Computed values

When NbTiCrN$_3$ in P3m1 (-1% biaxial strain in the (0001) plane) is calculated with PBE, the calculated band gap E$_g$ is 0.00 eV.
When NbTaK$_2$O$_6$ in Amm2 is calculated with HSE06@PBE, the calculated band gap E$_g$ is 5.88 eV. Experiment gives KTa0.5Nb0.5O3 (alloy) a band gap of 3.6 eV.
We ran revTPSS on Ge$_2$SiN$_4$ in I$\bar{4}$2d and found that its calculated band gap E$_g$ is 2.41 eV.
When LiNi2Sn in Fm-3m (-1% biaxial strain in the (110) plane) is calculated with r2SCAN, the calculated band gap E$_g$ is 0.00 eV.
When a two-dimensional (2D) nanosheet of MoSeTe (+2.4% biaxial strain in its plane) is calculated with r2SCAN, the calculated band gap E$_g$ is 0.95 eV.
We ran HSE06@PBE on Zn2SSe in Cm (-0.5% biaxial strain in the (100) plane) and found that its calculated band gap E$_g$ is 2.78 eV.
When ordered SnS$_{1.25}$Se$_{0.75}$ in P3m1 (-4.5% biaxial strain in the (0001) plane, other dimensions held) is calculated with PBE+D3(BJ), the calculated band gap E$_g$ is 0.00 eV. As measured, unstrained SnS1.25Se0.75 (alloy, P-3m1) has an optical gap of 1.71 eV (300 K, piezoreflectance).
When BTaO$_4$ in I4$_1$/amd is calculated with r2SCAN, the calculated band gap E$_g$ is 4.04 eV.
We ran HSE06 on TeMoO$_6$ in P4/mmm (at 4.5 GPa) and found that its calculated band gap E$_g$ is 1.93 eV.
When rock-salt cesium bromide in Fm$\bar{3}$m is calculated with GW (G0W0@PBE), the calculated band gap E$_g$ is 6.71 eV. In experiments on CsBr (Pm-3m), the band gap is 7.3 eV.
We ran GW (G0W0@PBE) on ordered Ge$_{0.5}$Si$_{0.5}$O$_2$ in Pnc2 and found that its calculated band gap E$_g$ is 5.86 eV.
We ran PBEsol on Mg3Zn2O5 in R-3m (+3% uniaxial strain along [0001], other dimensions held) and found that its calculated band gap E$_g$ is 2.58 eV.
When GaZnHgSb$_2$ in P2/m (at 2 GPa) is calculated with PBE+D3(BJ), the calculated band gap E$_g$ is 0.00 eV.
We ran HSE06@PBE on ordered W$_{0.5}$Mo$_{0.5}$Te$_2$ in P$\bar{6}$m2 and found that its calculated band gap E$_g$ is 1.11 eV.
When SnTiBa$_2$O$_6$ in Fm$\bar{3}$m is calculated with HSEsol, the calculated band gap E$_g$ is 4.39 eV.
We ran LDA on PbRbI$_2$Br in Pmmm (at 8 GPa) and found that its calculated band gap E$_g$ is 0.20 eV.
We ran LDA on WVGe$_2$Si$_2$ in P4/mmm (+2% biaxial strain in the (001) plane) and found that its calculated band gap E$_g$ is 0.00 eV.
When a sheet of GeP (-2.4% biaxial strain in its plane) is calculated with GLLB-SC, the calculated band gap E$_g$ is 2.48 eV.
When ordered Hf$_{0.5}$Ti$_{0.5}$O$_2$ in P2$_1$ is calculated with GLLB-SC, the calculated band gap E$_g$ is 4.57 eV. In experiments on Hf0.5Ti0.5O2 (orthorhombic, Pbcn), the optical gap is 3.42 eV (film, as deposited, indirect allowed transition, XPS Hf:Ti 0.48:0.52, optical absorption).
When YTaO4 in P-4m2 is calculated with HSE06@PBE, the calculated band gap E$_g$ is 4.42 eV. In experiments on YTaO4 (phase not stated), the optical gap is 5.0 eV (luminescence excitation spectrum).
We ran revPBE on PbBiSbTe4 in I-4m2 (at 1 GPa) and found that its calculated band gap E$_g$ is 0.00 eV.
When AgSbF2Br2 in P4mm (-0.5% biaxial strain in the (001) plane) is calculated with LDA (remark: doubtful: it relaxed to a cell whose proportions differ from the given one's by over 8%), the calculated band gap E$_g$ is 0.00 eV.
When ordered AgCl$_{0.5}$Br$_{0.5}$ in Amm2 is calculated with HSE06@PBE, the calculated band gap E$_g$ is 1.57 eV.
We ran PBEsol on AlGaLi$_2$O$_4$ in Pc (+3% biaxial strain in the (001) plane) and found that its calculated band gap E$_g$ is 3.87 eV.
We ran r2SCAN on Cd$_3$B$_2$Sn$_3$C$_2$ in P$\bar{6}$m2 (+0.8% biaxial strain in the (0001) plane) and found that its calculated band gap E$_g$ is 0.00 eV.
We ran HSE06@PBE on K5AgS3 in P-62m and found that its calculated band gap E$_g$ is 2.11 eV.
We ran LDA on IrMo$_3$O$_8$ in R$\bar{3}$ (-0.8% biaxial strain in the (0001) plane) and found that its calculated band gap E$_g$ is 0.00 eV.
We ran revPBE on eskolaite (chromia) and found that its calculated band gap E$_g$ is 1.66 eV. As measured, it has a band gap of 3.4 eV.
When MgCdSn2As4 in I-4 is calculated with PBEsol (remark: doubtful: the gap is so narrow that the bands may be crossed or inverted), the calculated band gap E$_g$ is 0.05 eV.
When ordered Al$_{0.75}$In$_{0.25}$P in P$\bar{4}$3m is calculated with HSE06@PBE, the calculated band gap E$_g$ is 2.41 eV.
When ordered Hf$_{0.25}$Zr$_{0.75}$O$_2$ in Amm2 (-4.5% uniaxial strain along [001], other dimensions held) is calculated with PBE, the calculated band gap E$_g$ is 3.73 eV.
When rutile SnO2 in P42/mnm is calculated with HSE06, the calculated band gap E$_g$ is 2.42 eV. In experiments on it, the band gap is 3.6 eV (n-type).